Simulation summary

Formula, Space group, Case, Functional, Volume [Å^3/atom], experiment
FePtPdNi, "Pmmm, orthorhombic", +0.75% equibiaxial strain in (010), LDA, 12.8, -
LiSbS2, "C2/c, monoclinic", -0.5% equibiaxial strain in (100), MACE-MPA-0 (machine-learned potential), 21.4, -
body-centered cubic Ru, -, -, PBEsol, 13.8, Ru (P63/mmc): volume = 13.55 Å³/atom (diffraction)
PbZrO3, "Amm2, orthorhombic", +2.4% equibiaxial strain in (001), PET-MAD-S 1.6 (machine-learned potential), 15.0, unstrained PbZrO3 (Amm2): volume = 14.36 Å³/atom (diffraction)
ZrTiSe4, "P-4m2, tetragonal", -, PET-MAD-S 1.6 (machine-learned potential), 23.2, ZrTiSe4 (P2/m): volume = 23.13 Å³/atom (diffraction)
LuYAl2O6, "P4/mmm, tetragonal", -, r2SCAN, 9.9, -
ScBi2AlO6, "R-3, rhombohedral", -, MACE-MPA-0 (machine-learned potential), 12.8, -
AgCuS, "Cmcm, orthorhombic", +3% equibiaxial strain in (001), PET-OMat-S (machine-learned potential), 19.5, unstrained AgCuS (Cmcm): volume = 18.00 Å³/atom (diffraction)
HfVS4, "C2/m, monoclinic", nonmagnetic calculation, PBE+D3(BJ), 18.7, -
cubic AgTaO3, -, -2% equibiaxial strain in (001), CHGNet 0.3.0 (machine-learned potential), 12.4, unstrained AgTaO3 (R3c): volume = 12.10 Å³/atom (diffraction)
Zn5S2Se3, "I-4m2, tetragonal", +0.5% equibiaxial strain in (100), PBE, 22.3, -
Pb2SSe, "P3m1, trigonal", -, r2SCAN, 34.2, -